We ran r2SCAN on ScRhCu2 (space group P4/mmm) and found that its volume is 13.9 Å³ per atom. We ran r2SCAN on ErRh3Si2 (space group Imma, orthorhombic) and found that its volume is 15.6 Å³ per atom. In experiments on C2H3Cl3 (Pnma), the volume is 16.98 Å³/atom (220 K, diffraction). We ran r2SCAN+rVV10 on C2H3Cl3 (space group Pnma, orthorhombic) and found that its volume is 15.5 Å³ per atom. When SrGa2UBr8 (space group P2/m, monoclinic) is calculated with r2SCAN+U, the volume is 37.4 Å³ per atom. When CeMnSbO (space group P4/nmm, tetragonal) is calculated with r2SCAN, the volume is 21.1 Å³ per atom. As measured, Bi5O7(NO3) (P21/c) has a volume of 16.52 Å³/atom (210 K, diffraction). We ran r2SCAN on Bi5O7(NO3) (space group P21/c, monoclinic) and found that its volume is 16.6 Å³ per atom. We ran r2SCAN+U on Pu(HF2)F2 (space group Cmcm) and found that its volume is 14.0 Å³ per atom. We ran r2SCAN on Ag2Zn5Ga (space group I4mm, tetragonal) and found that its volume is 15.3 Å³ per atom. When ZrGa2Al (space group I-4m2, tetragonal) is calculated with r2SCAN, the volume is 17.3 Å³ per atom. When In2Se5 (space group I4/m, tetragonal) is calculated with r2SCAN+rVV10, the volume is 27.0 Å³ per atom. We ran r2SCAN on Rb6PoO6 (space group R-3, rhombohedral) and found that its volume is 21.4 Å³ per atom. When Ca2AuGe (space group P4/mmm) is calculated with r2SCAN, the volume is 23.6 Å³ per atom. We ran r2SCAN on Pt6Cu5Sn (space group Immm, orthorhombic) and found that its volume is 14.1 Å³ per atom. When C20H10F8O4 (P-1) is measured, the volume is 11.25 Å³/atom (203 K, diffraction). We ran r2SCAN+rVV10 on C20H10F8O4 (space group P-1) and found that its volume is 10.1 Å³ per atom. When Sc6PTe3S2 (space group C2/m, monoclinic) is calculated with r2SCAN, the volume is 21.5 Å³ per atom. When LaNd3O6 (space group R-3, rhombohedral) is calculated with r2SCAN, the volume is 17.6 Å³ per atom.